Calculated properties

CsZnAs (P-6m2, hexagonal)
functional: r2SCAN+rVV10
conduction-band density-of-states effective mass: 0.12 m0
effective density of states for electrons at room temperature: 1e+18 per cm³
gap to the next-higher conduction band: 0.86 eV
effective hole mass: 0.44 m0
hole DOS mass mdh: 1.4 m0
effective density of states at the valence band edge at room temperature: 4.1e+19 per cm³

Sc2Sn5 (Pmmn, orthorhombic)
functional: DFT-r2SCAN
3d-projected local density of states at the Fermi level per eV per scandium atom: 0.61
5s-projected local density of states at the Fermi level per eV per tin atom: 0.039
5p-projected local density of states at the Fermi level per eV per tin atom: 0.25

Cs3MnCl7 (P4/mbm, tetragonal)
functional: r2SCAN+U+rVV10
mean Mn spin moment together with the spin it induces in its surroundings: 3 Bohr magnetons

CaIr3Sn2 (P6/mmm)
functional: DFT-r2SCAN
3d-projected local density of states at the Fermi level per eV per calcium atom: 0.13
5d-projected local density of states at the Fermi level per eV per iridium atom: 0.58
5s-projected local density of states at the Fermi level per eV per tin atom: 0.043
5p-projected local density of states at the Fermi level per eV per tin atom: 0.27

Ag2ZnAlSe4 (I-4, tetragonal)
functional: r2SCAN+rVV10
interband ε2 averaged over 800–2500 nm: 5.3

Yb3SbBr3 (Pm-3m)
functional: r2SCAN+rVV10
interband part of Im ε(ω) at a photon energy of 3 eV: 3.4
interband part of Im ε(ω) at a photon energy of 5 eV: 3.6

YCuZnP2 (P3m1, trigonal)
functional: r2SCAN shifted to the HSE06 gap
long-wavelength index of refraction: 3.73
ε∞: 13.9
index of refraction at 589 nm: 4.98
Δn(λ → ∞): 0.133
refractive-index anisotropy at 589 nm: 0.133
direct absorption onset at α = 1 μm⁻¹: 1.54 eV

Ni3Cu (P4/mmm, tetragonal)
functional: DFT-r2SCAN
modulus of rigidity (G): 91.4 GPa
E-modulus: 239 GPa
ν: 0.31
density: 9.28 g/cm3
hydrostatic bulk modulus: 205 GPa
universal anisotropy index A^U: 1.0

YRuO3 (Pnma)
functional: DFT-HSE06
calculated minimum direct energy gap: 1.83 eV
experimental value: band gap 0.07 eV (temperature dependence of resistivity)

Mn2CrGa (P4/mmm)
functional: DFT-r2SCAN
Cr quadrupolar coupling constant CQ (absolute value): 2.10 MHz
highest NQR transition frequency for Cr: 1.05 MHz
electric field gradient Vzz at Ga: -3.82 ×10²¹ V/m²
Ga-site field-gradient asymmetry parameter: 0.00
Ga quadrupolar coupling constant CQ (absolute value): 15.8 MHz
highest NQR transition frequency for Ga: 7.90 MHz

Sr2CuAsN (P21/m, monoclinic)
functional: DFT-r2SCAN
incompressibility: 60 GPa

ScVZn4 (F-43m)
functional: DFT-r2SCAN
electric field gradient Vzz at Sc: 0.00 ×10²¹ V/m²
electric field gradient Vzz at V: 0.00 ×10²¹ V/m²
electric field gradient Vzz at Zn: 1.19 ×10²¹ V/m²
Zn-site field-gradient asymmetry parameter: 0.00
Zn quadrupolar coupling constant CQ (absolute value): 3.52 MHz
highest NQR transition frequency for Zn: 1.06 MHz

LiMo6Cl13 (P-1)
functional: r2SCAN+U
ΔE_hull: 289 meV atom⁻¹
density: 3.24 g/cm3

SbAsS3 (Pnma, orthorhombic), Sb-121 Mossbauer data
functional: r2SCAN+rVV10
Sb Mössbauer isomer shift with respect to InSb: -5.58 mm/s
Sb Mössbauer quadrupole coupling constant e²qQ: 8.17 mm/s
electric field gradient Vzz at Sb: -18.6 ×10²¹ V/m²
Sb-site field-gradient asymmetry parameter: 0.48

RaMgSi (P4/nmm)
functional: DFT-r2SCAN
electric field gradient Vzz at Ra: 9.52 ×10²¹ V/m²
Ra-site field-gradient asymmetry parameter: 0.00
electric field gradient Vzz at Mg: 0.04 ×10²¹ V/m²
Mg-site field-gradient asymmetry parameter: 0.00
Mg quadrupolar coupling constant CQ (absolute value): 0.194 MHz
highest NQR transition frequency for Mg: 0.058 MHz

Y4Rh7Sb6 (Im-3m, cubic)
functional: DFT-r2SCAN
interband part of Im ε(ω) at a photon energy of 0.5 eV: 34
interband part of Im ε(ω) at a photon energy of 0.75 eV: 38
interband part of Im ε(ω) at a photon energy of 1 eV: 28
interband part of Im ε(ω) at a photon energy of 1.25 eV: 30
interband part of Im ε(ω) at a photon energy of 1.5 eV: 22
interband part of Im ε(ω) at a photon energy of 2 eV: 19

Ho2CoGa8 (P4/mmm, tetragonal)
functional: DFT-r2SCAN
mean atomic volume: 17.4 Å3/atom

Fe3Rh2 (I4/mmm)
functional: DFT-r2SCAN
mean atomic volume: 13.1 Å3/atom

Fr2Au2P2Se6 (C2/m, monoclinic)
functional: r2SCAN+rVV10
mean atomic volume: 30.8 Å3/atom

SrPdRuO6 (P312, trigonal)
functional: DFT-r2SCAN
mean atomic volume: 13.8 Å3/atom

Li5MnN4 (Pmmn, orthorhombic)
functional: DFT-r2SCAN
hole eff. mass (a direction): 1.1 m0
hole effective mass along the b axis: 1.3 m0
c-axis hole effective mass: 2.6 m0

KNaTeBr6 (P312, trigonal)
functional: r2SCAN+rVV10
mean atoms-in-molecules (AIM) basin volume for K: 22.3 Å^3
mean atoms-in-molecules (AIM) basin volume for Na: 9.3 Å^3
mean atoms-in-molecules (AIM) basin volume for Te: 19.7 Å^3
mean atoms-in-molecules (AIM) basin volume for Br: 42.5 Å^3

RbSmP4O12 (C2/c, monoclinic)
functional: DFT-HSE06
remark: 4f levels left out
calculated energy band gap: 7.43 eV

La6RhIr2Pt (R3, rhombohedral)
functional: DFT-r2SCAN
optical dielectric constant (real part, 633 nm): 2.6
dielectric loss factor ε″ at 633 nm wavelength: 12

Cs(NH3)OH (P21/c, monoclinic)
functional: DFT-HSE06
calculated energy band gap: 5.86 eV

Rb3UPu2Te6 (C2/m)
functional: DFT-HSE06
calculated energy band gap: 1.21 eV

Mg2Ag2In (C2/c)
functional: DFT-r2SCAN
mean atoms-in-molecules (AIM) basin volume for Mg: 6.8 Å^3
mean atoms-in-molecules (AIM) basin volume for Ag: 26.7 Å^3
mean atoms-in-molecules (AIM) basin volume for In: 29.2 Å^3

Cr3CoN (Cmcm, orthorhombic)
functional: DFT-r2SCAN
N quadrupolar coupling constant CQ (absolute value): 0.242 MHz
highest NQR transition frequency for N: 0.211 MHz

cubic SrVO3 (Pm-3m, cubic)
functional: r2SCAN+U
second-order elastic constant C11: 305 GPa
second-order elastic constant C12: 138 GPa
second-order elastic constant C44: 116 GPa

Pd8BiTe2 (Cm, monoclinic)
functional: DFT-r2SCAN
mean atoms-in-molecules (AIM) basin volume for Pd: 17.1 Å^3
mean atoms-in-molecules (AIM) basin volume for Bi: 20.5 Å^3
mean atoms-in-molecules (AIM) basin volume for Te: 19.1 Å^3

V(OH)Cl (R3m)
functional: r2SCAN+U+rVV10
n(V 3d) per atom summed over filled states: 3.5
occupied V 3d band center relative to the valence band maximum: -0.89 eV
n(O 2p) per atom summed over filled states: 5.1
occupied O 2p band center relative to the valence band maximum: -5.42 eV
n(H 1s) per atom summed over filled states: 0.3
occupied H 1s band center relative to the valence band maximum: -8.07 eV

Sr3LaMg4 (P4/mmm, tetragonal)
functional: DFT-r2SCAN
average Bader charge of Sr: 1.13 e
average Bader charge of La: 0.65 e
average Bader charge of Mg: -1.01 e